Simulation summary

When cubic perovskite strontium titanate (+0.8% [111] uniaxial strain) is calculated with GGA-PBE, the theoretical band gap Eg is 1.84 eV. In experiments on unstrained SrTiO3 (perovskite, Pm-3m), the band gap is 3.25 eV (ellipsometry).
When KBeSb in P63mc is calculated with HSE06@PBE, the theoretical band gap Eg is 1.18 eV.